Simulation summary

Mg11ZnSe12 [P3m1] / the study of doping limits (r2SCAN+rVV10, against HSE06's band edges) / p-type doping limit above the valence-band top 0.42 eV / n-type doping limit below the conduction-band bottom 1.00 eV / lower doping limit 0.42 eV
Ba3TaF11 [Fmmm] / HSE06 / computed band gap 7.01 eV
KSr3Ir2Ta2O12 [Pn-3] / r2SCAN / density 8.20 g/cm³ / energy above competing phases 11 meV/atom / cohesive energy 6.06 eV/atom / states at Fermi level 0.27 per eV per atom
mercury iridium selenide (HgIr2Se4) [Fd-3m, #227], elements: metals / r2SCAN / energy of the cheapest swap of two unlike atoms 2.96 eV
hafnium nickel antimonide (Hf5NiSb3) [P6_3/mcm, #193], (11-20) surface plane, spin-unpolarized / r2SCAN / work function 4.10 eV
ordered Mg0.6Zn0.4O [C2/m, #12] / r2SCAN / net moment 0.00 μB per atom
strontium tin oxide (Sr9Sn3O2) [P-3m1, #164], (11-20) surface plane / r2SCAN / surface energy 0.57 J/m²
intermetallic CoIr [P-3m1, #164] / r2SCAN / density 16.31 g/cm³ / energy above competing phases 64 meV/atom / cohesive energy 5.86 eV/atom / states at Fermi level 1.03 per eV per atom
lithium gold fluoride (LiAuF6) [R-3, #148], (01-12) surface plane / r2SCAN+rVV10 / semilocal ionisation energy 9.99 eV / semilocal electron affinity 7.36 eV
intermetallic La2Ru2Ga3 [P-1, #2] / r2SCAN / volume 20.4 Å³ per atom
barium yttrium oxide (Ba3Y2O5) [I4/mmm, #139] / r2SCAN+rVV10 / density 4.88 g/cm³ / energy above competing phases 48 meV/atom / cohesive energy 6.04 eV/atom / states at Fermi level 0.21 per eV per atom
zinc scandium selenide (ZnSc2Se4) [Pnma, #62] / HSE06 / computed least direct gap 2.08 eV / computed band gap with spin-orbit coupling 1.93 eV [observed: ZnSc2Se4 (Fd-3m): band gap = 1.35 eV (powder, diffuse reflectance)]
Sr3CuO6 [P2_1/c, #14] / r2SCAN+U+rVV10 / computed band gap 1.69 eV
Ge2Ru3O10 [P-421m] / r2SCAN / bulk modulus 256 GPa
Eu2Hf7N11 [C2/m] / r2SCAN / shear modulus 125 GPa / Young's modulus 310 GPa
AgMg2InS4 [I-42m] / r2SCAN+rVV10 / energy of formation -1.10 eV per atom
Cs6C32Te9 [Imm2, #44] / r2SCAN+rVV10 / net moment 0.00 μB per atom
MgBAsO5 [P2_1/c, #14] / r2SCAN / volume 8.8 Å³ per atom
Ti4SiN3 [P6_3/mmc, #194] / r2SCAN / bulk modulus 232 GPa
Al2AuAgCu2Ni [P4/nmm, #129] / r2SCAN / shear modulus 45 GPa / Young's modulus 123 GPa
intermetallic Co4IrPd4 [Cmcm, #63] / r2SCAN / density 11.83 g/cm³ / energy above competing phases 64 meV/atom / cohesive energy 4.67 eV/atom / states at Fermi level 0.62 per eV per atom
M'-type TaYO4 / HSE06 / energy of formation -3.40 eV per atom [observed: formation enthalpy = -2067 kJ/mol (M' monoclinic, powder, 298 K, oxide melt solution calorimetry with literature oxide enthalpies)]
Cu2BiSr2Ba2RbO8 [P-1, #2] / r2SCAN / largest atomic moment 0.43 μB / magnetisation 0.00 T / lead of parallel spins over the best other order -58 meV per magnetic atom
V7HfGd7SiO32(010) surface [Fmm2, #42] / r2SCAN / surface energy 0.41 J/m²